{"formula": "MoOF2", "sg": "P4/mmm", "case": "at 3 GPa", "xc": "LDA", "mass density [g/cm^3]": 4.305}
{"formula": "BaAu5", "sg": "P6/mmm, no. 191", "experiment": "a = 5.69, c = 4.542 Å (diffraction)", "xc": "PBEsol", "mass density [g/cm^3]": 14.46, "avg. NN distance rNN [angstrom]": 2.886, "a [angstrom]": 5.742, "average distance from the Ba site to its 18 nearest neighbors [angstrom]": 3.540}
{"formula": "ZrOHCl", "sg": "Pmm2, no. 25", "xc": "PBE", "mass density [g/cm^3]": 4.179, "avg. NN distance rNN [angstrom]": 1.701, "a [angstrom]": 3.094, "b-axis lattice constant [angstrom]": 3.309, "lattice parameter c [angstrom]": 5.577, "average distance from the Zr site to its 6 nearest neighbors [angstrom]": 2.447}
{"formula": "PdTi3Ge2Si2", "sg": "Pm, no. 6", "xc": "PBEsol", "mass density [g/cm^3]": 5.997, "avg. NN distance rNN [angstrom]": 2.545, "a [angstrom]": 6.027, "b-axis lattice constant [angstrom]": 2.971, "lattice parameter c [angstrom]": 6.983, "conventional unit-cell parameter β [degrees]": 90.70}
{"formula": "InSbAl2N4", "sg": "Pm", "xc": "PBEsol", "mass density [g/cm^3]": 5.336, "avg. NN distance rNN [angstrom]": 1.960, "a [angstrom]": 5.554, "b-axis lattice constant [angstrom]": 3.306, "lattice parameter c [angstrom]": 5.912, "conventional unit-cell parameter β [degrees]": 96.55}
{"formula": "TiSn4S9Se", "sg": "P3m1", "xc": "PBE+D3(BJ)", "mass density [g/cm^3]": 4.482, "avg. NN distance rNN [angstrom]": 2.556, "a [angstrom]": 3.627, "lattice parameter c [angstrom]": 28.96, "average distance from the Ti site to its 6 nearest neighbors [angstrom]": 2.523}
{"formula": "AuAlZr2O6", "sg": "Pmm2, no. 25", "xc": "PBEsol", "mass density [g/cm^3]": 5.999, "avg. NN distance rNN [angstrom]": 1.905, "a [angstrom]": 3.772, "b-axis lattice constant [angstrom]": 9.315, "lattice parameter c [angstrom]": 3.958, "average distance from the Al site to its 6 nearest neighbors [angstrom]": 2.270}
{"formula": "HgAl2S4", "sg": "Fd-3m, no. 227", "experiment": "density = 4.68 g/cm³ (spinel, metastable high-pressure phase, X-ray density), a = 10.28 Å (spinel, metastable high-pressure phase)", "xc": "PBEsol", "mass density [g/cm^3]": 4.686, "avg. NN distance rNN [angstrom]": 2.435, "a [angstrom]": 10.28, "average distance from the Al site to its 6 nearest neighbors [angstrom]": 2.426}
{"formula": "LaZrC4", "sg": "C2/m, no. 12", "xc": "PBEsol", "mass density [g/cm^3]": 5.783, "avg. NN distance rNN [angstrom]": 1.692, "a [angstrom]": 7.516, "b-axis lattice constant [angstrom]": 3.552, "lattice parameter c [angstrom]": 6.829, "conventional unit-cell parameter β [degrees]": 118.8}
{"formula": "ZrGeO4", "sg": "I41/a, no. 88", "experiment": "a = 4.87, c = 10.57 Å (scheelite type)", "xc": "PBE", "mass density [g/cm^3]": 5.863, "avg. NN distance rNN [angstrom]": 1.855, "a [angstrom]": 4.912, "lattice parameter c [angstrom]": 10.70, "average distance from the Zr site to its 8 nearest neighbors [angstrom]": 2.224}
{"formula": "Sc2BN3", "sg": "C2/m", "xc": "LDA", "mass density [g/cm^3]": 3.981, "avg. NN distance rNN [angstrom]": 1.887, "a [angstrom]": 10.23, "b-axis lattice constant [angstrom]": 2.910, "lattice parameter c [angstrom]": 8.917, "conventional unit-cell parameter β [degrees]": 116.2}
{"formula": "InAlPBi", "sg": "Pmm2", "xc": "PBE", "mass density [g/cm^3]": 5.423, "avg. NN distance rNN [angstrom]": 2.578, "a [angstrom]": 4.287, "b-axis lattice constant [angstrom]": 4.388, "lattice parameter c [angstrom]": 6.214, "average distance from the Bi site to its 4 nearest neighbors [angstrom]": 2.797}
{"formula": "B2NAs", "sg": "P-6m2, no. 187", "xc": "r2SCAN+rVV10", "mass density [g/cm^3]": 3.154, "avg. NN distance rNN [angstrom]": 1.754, "a [angstrom]": 3.037, "lattice parameter c [angstrom]": 7.287, "average distance from the As site to its 3 nearest neighbors [angstrom]": 1.754}
{"formula": "zinc-blende AlAs", "case": "-0.8% biaxial strain in the (110) plane", "experiment": "unstrained AlAs (zincblende, F-43m): density = 3.76 g/cm³", "xc": "r²SCAN", "mass density [g/cm^3]": 3.743, "avg. NN distance rNN [angstrom]": 2.445, "shortest Al nearest-neighbour distance [angstrom]": 2.445, "largest Al–ligand distance in the first coordination shell [angstrom]": 2.453, "εzz (z normal to the (110) plane) [%]": 0.481}
{"formula": "YGaAlN3", "sg": "Amm2, no. 38", "xc": "PBEsol", "mass density [g/cm^3]": 5.479, "avg. NN distance rNN [angstrom]": 2.060, "a [angstrom]": 4.349, "b-axis lattice constant [angstrom]": 4.485, "lattice parameter c [angstrom]": 14.15, "average first-shell bond length around the Ga site [angstrom]": 2.187}
{"formula": "HfTaSiGe", "sg": "Pmm2, no. 25", "xc": "PBE", "mass density [g/cm^3]": 11.01, "avg. NN distance rNN [angstrom]": 2.668, "a [angstrom]": 3.727, "b-axis lattice constant [angstrom]": 7.695, "lattice parameter c [angstrom]": 4.839, "average distance from the Ta site to its 12 nearest neighbors [angstrom]": 2.924}